## SrCaRu2O6 (space group I-42m), -1.2% biaxial strain in the (001) plane
PBE results
volume: 11.9 Å³ per atom

## Na2HCl (space group R-3m)
LDA results
volume: 17.2 Å³ per atom

## Sr2TaSnO6 (space group P4/mmm), at a pressure of 2.5 GPa
PBE results
volume: 13.9 Å³ per atom

## niccolite (nickel monoarsenide)
AM05 results
volume: 13.7 Å³ per atom
lab value: volume 14.07 Å³/atom (diffraction)

## ZnGa6SiN8 (space group Pm)
MACE-MPA-0+D3(BJ) (machine-learned potential) results
volume: 11.2 Å³ per atom

## Na3GdAu2In6 (space group P6_3/mmc)
PBE+U results
volume: 26.2 Å³ per atom

## In3Ga3P4Sb2 (space group Cm)
PBEsol results
volume: 25.4 Å³ per atom

## HgZnSSe (space group R3m), ε_biax = +2% in the (0001) plane
PBE results
volume: 25.7 Å³ per atom

## LaTiGa4 (space group P6/mmm)
PBEsol results
volume: 18.9 Å³ per atom

## baddeleyite (zirconium oxide), ε_biax = +1.5% in the (001) plane
rigid-ion Morse (force field) results
volume: 12.0 Å³ per atom
lab value: unstrained ZrO2 (P21/c): volume 11.73 Å³/atom (298 K, diffraction)

## MgZnSiO4 (space group C2/m), -2% uniaxial strain along [010]
PBE results
volume: 10.9 Å³ per atom

## Nb5MoC3N3 (space group P3m1), +0.75% biaxial strain in the (0001) plane
SevenNet-l3i5 (machine-learned potential) results
volume: 11.1 Å³ per atom

## MnCu2As (space group I41/amd)
PBE results
volume: 13.8 Å³ per atom

## alpha-cadmium(II) sulfate, ε_biax = +3% in the (100) plane
PET-OMat-S (machine-learned potential) results
volume: 13.5 Å³ per atom
lab value: unstrained CdSO4 (Pmn21): volume 12.12 Å³/atom (diffraction)

## MgScAlO4 (space group R3m), +1.6% uniaxial strain along [11-20]
PBEsol results
volume: 10.8 Å³ per atom

## PbSn (space group R-3m), started as R3m
r2SCAN+rVV10 results
volume: 30.4 Å³ per atom

## chalcopyrite-type zinc tin antimonide
r2SCAN results
volume: 31.5 Å³ per atom

## Cu4In3AlO8 (space group P2/m), at a pressure of 4 GPa
r2SCAN results
volume: 12.4 Å³ per atom

## Mg3O2Se (space group P-3m1)
WC results
volume: 13.0 Å³ per atom

## BaPbZrRuO6 (space group P4mm)
SevenNet-0 (machine-learned potential) results
volume: 14.3 Å³ per atom

## Nb2TiN3 (space group P2/m)
PET-OMat-S (machine-learned potential) results
volume: 10.6 Å³ per atom

## GeSi7C8 (space group P3m1)
SevenNet-l3i5 (machine-learned potential) results
volume: 10.7 Å³ per atom

## body-centered cubic vanadium metal
MACE-MPA-0 (machine-learned potential) results
volume: 13.2 Å³ per atom
lab value: volume 13.72 Å³/atom (diffraction)

## Co2AgCu3 (space group Pm)
RPBE results
volume: 13.2 Å³ per atom

## Mg3Cd4HgSe8 (space group Pm), ε_biax = +2% in the (010) plane
LDA results
volume: 26.9 Å³ per atom

## Ca3AsSb (space group Pm-3m), ε_[110] = -2.4%, uniaxial
PBE+D3(BJ) results
volume: 31.4 Å³ per atom

## dimagnesium silicate (space group Fd-3m)
PBEsol+D3(BJ) results
volume: 9.2 Å³ per atom
lab value: volume 9.36 Å³/atom (diffraction)

## Mg2Cu3O5 (space group Imm2)
PBEsol results
volume: 10.5 Å³ per atom

## ZrWN (space group Cm)
PET-MAD-S 1.6 (machine-learned potential) results
volume: 13.7 Å³ per atom

## SiGe (space group P-3m1)
PBEsol results
volume: 21.4 Å³ per atom

## BaPbHf2O6 (space group Pmm2)
LDA results
volume: 13.8 Å³ per atom

## tantalum(IV) telluride (space group P6_3/mmc)
r2SCAN+rVV10 results
volume: 27.1 Å³ per atom
lab value: TaTe2 (C2/m): volume 26.32 Å³/atom (diffraction)